First-principles data

- ScGa2AlN4 (Pm), at 6 GPa: DFT-r2SCAN volume 11.5 Å³/atom
- Co-Ag-Al compound Co5AgAl6 (Cmmm): PET-OMat-S (machine-learned potential) volume 12.4 Å³/atom
- MgGeO3 (R3): PET-OMAD-S+D3(BJ) (machine-learned potential) volume 9.4 Å³/atom; vs measured: MgGeO3 (C2/c): volume = 10.88 Å³/atom (293 K, diffraction)
- Ba3Pd2Ag2 (Immm): DFT-r2SCAN volume 30.4 Å³/atom
- Zr-Sc-Cu compound ZrScCu (P4/nmm): DFT-r2SCAN volume 19.6 Å³/atom
- S3SeSi2 (P-1), P-1-type order, 50% pairs of dissimilar atoms: r2SCAN+D3(BJ) volume 25.3 Å³/atom
- Zn-Pd-In compound ZnPd2In (Fm-3m): PET-OMat-S (machine-learned potential) volume 16.3 Å³/atom
- KMgCl3 (Pm-3m): DFT-r2SCAN volume 24.5 Å³/atom
- copper indium gallium selenide CuInGa4Se8 (P-42m): PET-OMAD-S (machine-learned potential) volume 23.9 Å³/atom
- CsInI3 (R-3): DFT-PBEsol volume 43.5 Å³/atom
- titanium iron nitride TiFeN (P4/nmm), FM configuration: rVV10 volume 10.6 Å³/atom
- CdI2-type Te2Ti: rev-vdW-DF2 volume 26.5 Å³/atom; vs measured: volume = 26.76 Å³/atom (diffraction)
- calcium selenide CaSe2 (C2/c): DFT-r2SCAN volume 26.0 Å³/atom
- La-Pd-Zn compound La3Pd4Zn4 (Immm): SevenNet-0 (machine-learned potential) volume 20.8 Å³/atom
- HfN4RuTiZr (P2/m), under biaxial strain of +1.5% in the (001) plane: DFT-PBEsol volume 10.6 Å³/atom
- Ta-Zr-In-Al compound TaZrInAl (P4mm): PET-OMAD-S (machine-learned potential) volume 18.7 Å³/atom